Computed values

Calculations on a freestanding sheet of Sn₃ZnO₄ [Pmm2, No. 25] (2 ML) with r2SCAN+D3(BJ) (remark: doubtful) yield an ionization energy of 4.96 eV. With HSE, we obtain for the (100) surface of TiO2(B) [C2/m] (11.8 Å film) an ionization energy of 8.56 eV. Experimentally, TiO2 (phase not stated) has an ionisation energy of 7.3 eV. With rev-vdW-DF2, we obtain for a freestanding sheet of Sn₂PtSSe₅ [Cm, No. 8] (2 ML) (remark: doubtful) an ionization energy of 5.87 eV. With GGA-PBEsol, we obtain for a hexagonal zinc telluride(101̄0) slab [P6₃mc, No. 186] (film thickness 14.8 Å) an ionization energy of 5.14 eV. Measurements on ZnTe (F-43m) find an ionisation energy of 5.79 eV. With GGA-PBE, we obtain for a rutile germanium dioxide(001) slab [P4₂/mnm, No. 136] (film thickness 4.3 Å) an ionization energy of 6.87 eV. With GGA-PBE, we obtain for an AgAlSeTe(010) slab [Cc, No. 9] (film thickness 4.4 Å) an ionization energy of 5.94 eV. With HSE06@PBE, we obtain for a neutral S vacancy (next to 2 Nb and 1 W) in a sheet of NbWReS6 (27-atom cell) an ionization energy of 5.79 eV. Calculations on the (11-20) surface of MgZnSe2 [R3m] (8.1 Å film) with r²SCAN yield an ionization energy of 6.22 eV. Calculations on a cubic gallium phosphide(110) slab (film thickness 7.8 Å) with LAK yield an ionization energy of 5.79 eV. Experiment gives it an ionisation energy of 6.01 eV ((110) face). With r2SCAN+D3(BJ), we obtain for a freestanding sheet of HfSSe [C2/m, No. 12] (2 ML) an ionization energy of 6.09 eV. Calculations on a freestanding sheet of Ga₆Te₂Se₃S with GGA-PBE yield an ionization energy of 5.64 eV. Calculations on a zincblende zinc sulfide(110) slab [F4̄3m, No. 216] (film thickness 7.6 Å) with WC yield an ionization energy of 6.07 eV. In experiments on it, the ionisation energy is 7.5 eV ((110) face, photoemission).